ordered NaMgBr1.5Cl1.5 [#146], compare: mixture / DFT-PBEsol / GGA-PBEsol atomic volume: 24.29 A^3/atom / formation energy calculated with the PBEsol functional: -1.671 eV/atom
KICl2 [#58] / r2SCAN+rVV10 / atomic volume: 35 A^3/atom; vs experimental value: KICl2 (P21/c): volume 33.47 Å³/atom (diffraction)